Computed values

HSE06 hybrid DFT gives chalcostibite CuSbS2 (Pnma) (-0.8% uniaxial strain along [010]) an atomic volume of 21 Å³ per atom. Experimentally, unstrained CuSbS2 (Pnma) has a volume of 20.70 Å³/atom (diffraction).
MS-PBEl gives La2PtAu (R3m) a ΔH_f of -0.9 eV atom⁻¹.
HSE06 hybrid DFT gives tetragonal Mo5 Ta3 (P-4m2) a computed energy band gap of 0.0 eV.
r2SCAN meta-GGA gives monoclinic Ag2 Ge1 Pb1 S2 Se2 (C2) a ΔH_f of -0.4 eV atom⁻¹.
r²SCAN+SOC gives monoclinic Sc1 Sn4 Y2 Zr1 (Cm) an atomic volume of 25 Å³ per atom.
optB88-vdW gives trigonal Ca1 Ge1 H1 In1 (P3m1) (remark: without LO-TO splitting) a highest optical phonon frequency at Γ of 1107 cm-1.
HSE06 hybrid DFT gives orthorhombic Si1 Ti1 Zr1 (Fmmm) an atomic volume of 17 Å³ per atom.
GGA-PBEsol gives SrPbTi2O6 (Pmm2) (remark: doubtful) an electron effective mass m* of 0.67 m_0.
PET-OMAD-S (machine-learned potential) gives ZnAl2O4 spinel (Fd-3m) (remark: without LO-TO splitting) a highest optical phonon frequency at Γ of 746 cm-1. Measurements on it find a highest zone-centre phonon of 758 cm⁻¹ (single crystal, Raman).
HSE06 hybrid DFT predicts that trigonal N3 Ti2 Y1 (P-3m1) has a computed energy band gap of 0.0 eV.
r2SCAN meta-GGA gives trigonal C2 Zr3 (P-3m1) (+1.5% (11-20) biaxial strain, out-of-plane dimension fixed) an electronic density of states near the Fermi level (within about 0.2 eV) of 0.514 states/eV per atom, an energy relative to the unstrained structure of 7.294 meV per atom and an average in-plane stress (σ_xx + σ_yy)/2 (tensile > 0) of 4.777 GPa.
SOGGA predicts that orthorhombic Ag4 Au3 (Immm) (uniaxial [010] strain of +1.2%) has an atomic volume of 17 Å³ per atom.